First-principles data

Q: What does DFT-PBEsol give for IrIn6O12 (#148) (-0.5% uniaxial strain parallel to [0001])?
A: The volume is 12.3 Å³/atom.

Task: estimate the DFT-PBEsol result for Mn4C (Pm-3m) (remark: doubtful).
Answer: volume 10.3 Å³/atom

Q: What does DFT-PBEsol give for CaAg2Al (P63/mmc)?
A: The volume is 20.6 Å³/atom.

Experiment gives LaCuO3 (P4/mmm) a volume of 11.59 Å³/atom (diffraction).
Q: What does vdW-DF3-opt2 give for LaCuO3 (#221)?
A: The volume is 11.4 Å³/atom.

Measurements on In (I4/mmm) find a volume of 26.02 Å³/atom (diffraction).
Q: What does DFT-PBEsol give for In (#229)?
A: The volume is 25.7 Å³/atom.

Q: What does DFT-PBEsol give for CrRhPd6 (#123) (ε_biax = -2% in the (110) plane) (remark: doubtful)?
A: The volume is 14.0 Å³/atom.

Task: estimate the DFT-r2SCAN result for Zr4ZnC2Bi (#187) (ε_biax = +1% in the (10-10) plane).
Answer: volume 18.1 Å³/atom

Q: What does DFT-PBEsol give for SnCdTeSe (#123) (under an applied pressure of 2 GPa)?
A: The volume is 25.8 Å³/atom.